Simulation summary

ScHfIrAg [F-43m, #216] was studied in hybrid DFT (HSE06), where its electronic density of states near the Fermi level (within about 0.2 eV) equals 0.573 states/eV per atom, its avg. Fermi velocity vF equals 4.509 10⁵ m/s, its Hill-averaged shear modulus GH equals 45.85 GPa, its Hill-averaged Young's modulus equals 125.0 GPa, its elastic stiffness constant C11 equals 194.8 GPa and its elastic stiffness constant C12 equals 131.8 GPa.

Within HSE06+D3, LuScSe2BrCl [Pmm2, #25] is found to have a volume of 28.2 Å³ per atom.

Within r2SCAN+D3(BJ), TiSSe [Pmn2_1, #31] (same cell size and shape as SnSSe) is found to have a mean nearest-neighbour distance of 2.439 Å and an average Ti-site bond length (6 nearest neighbors) of 2.553 Å.

HfB [Cmcm] was studied in rSCAN, where its electronic density of states near the Fermi level (within about 0.2 eV) equals 0.430 states/eV per atom and its avg. Fermi velocity vF equals 5.061 10⁵ m/s.

Hf3Ag [P4/mmm] was studied in optPBE-vdW, where its lowest Γ-point phonon frequency excluding acoustic modes (imaginary reported as negative) equals 84.86 cm^-1.

GaB2P2Sb [P3m1] was studied in DFT (LDA), where its theoretical band gap equals 0.19 eV.

RhCu5 [Cmmm] was studied in hybrid DFT (HSE06), where its ΔEf equals 0.00 eV per atom.

Within r2SCAN+SOC, Ca2Al2In [Immm, #71] is found to have an electronic density of states near the Fermi level (within about 0.2 eV) of 0.558 states/eV per atom.

Cu2ZnSnSeS3 [Cm] was studied in MACE-MPA-0 (machine-learned potential), where its polycrystalline transverse sound velocity equals 2.212 km s⁻¹ and its θD from the mean sound velocity equals 266.8 K.

In4Br3Cl [Cm] was studied in DFT (PBEsol), where its conduction-band effective mass equals 0.19 m0.

Within DFT (r2SCAN), SrCoF6 [R-3m, #166] is found to have a ΔEf of -2.77 eV per atom.

Within PET-OMat-S (machine-learned potential), NbTaWMo [Cmm2, #35] is found to have a compression modulus of 224 GPa.

Within vdW-DF2, InGaB2N4 [I-42m, #121] is found to have a volume of 9.9 Å³ per atom.

As measured, V2B3 (Cmcm) has a volume of 8.41 Å³/atom (diffraction). V2B3 [Cmcm, #63] was studied in hybrid DFT (HSE06), where its volume equals 8.1 Å³ per atom.

Within DFT (r2SCAN), Ti3Cu4 [I4/mmm] (-0.5% uniaxial strain along [001]) is found to have an average transverse strain of 0.172 %.

Within DFT (PBEsol), Y2H2O2SeS [Pm] is found to have a conduction-band effective mass of 1.52 m0.

Ti2MoNbC4 [P4mm, #99] was studied in hybrid DFT (HSE06), where its volume equals 10.3 Å³ per atom.

Within DFT (PBEsol), Cs4H4TeS3 [Cm, #8] (remark: doubtful) is found to have a hole effective mass (harmonic mean over directions) of 3.373 m0.

zirconium diselenide [P6_3mc, #186] (same cell size and shape as TiSe2) was studied in DFT (r2SCAN), where its electronic density of states near the Fermi level (within about 0.2 eV) equals 0.173 states/eV per atom.

TaTi3C2 [P-3m1, #164] was studied in DFT (r2SCAN), where its volume equals 13.3 Å³ per atom.

Mn6Ga2SnSi3 [Cmmm, #65] was studied in MACE-MPA-0 (machine-learned potential), where its ΔEf equals -0.16 eV per atom.

Within r2SCAN+SOC, IST [Immm, #71] (under 0.5 GPa) is found to have a volume of 29.1 Å³ per atom.

Within hybrid DFT (HSE06), MgScCo2Ni2 [Imm2, #44] is found to have a net magnetic moment μ of 0.68 μ_B/atom.

As measured, ZnSe (F-43m) has a volume of 22.76 Å³/atom (diffraction). zinc selenide [Fm-3m, #225] was studied in DFT (LDA), where its volume equals 17.7 Å³ per atom.

Measurements on GeO2 (rutile, P42/mnm) find a band gap of 4.68 eV. cristobalite-type germania [P4_12_12, #92] was studied in r2SCAN+rVV10, where its theoretical band gap equals 4.13 eV.

Within DFT (LDA), PtIrGe2 [Pmc2_1, #26] is found to have a volume of 15.4 Å³ per atom.

MgY2Al [Fm-3m] was studied in MS2, where its theoretical band gap equals 0.00 eV.

WTaGeSi3 [Amm2] was studied in PET-MAD-S 1.6 (machine-learned potential), where its lowest Γ-point phonon frequency excluding acoustic modes (imaginary reported as negative) equals 151.6 cm^-1.

Within DFT (r2SCAN), LuScZnIn [I4/mmm] (+3% biaxial strain in the (110) plane) (remark: without LO-TO splitting) is found to have a maximum zone-center phonon frequency (no LO-TO splitting) of 206 cm^-1.

CaBeZn2O4 [I-42m] was studied in hybrid DFT (HSE06), where its calculated density equals 4.613 g/cm^3, its mean nearest-neighbour distance equals 1.818 Å, its unit cell dimension a equals 4.884 Å, its lattice parameter c equals 7.359 Å and its average Ca-site bond length (4 nearest neighbors) equals 2.271 Å.

Cr2Fe3CoGa2C2 [Fmmm] was studied in DFT (PBEsol), where its ΔEf equals -0.12 eV per atom.

Within hybrid DFT (HSE06), CsKGaCl5 [Imm2, #44] is found to have a theoretical band gap of 4.90 eV.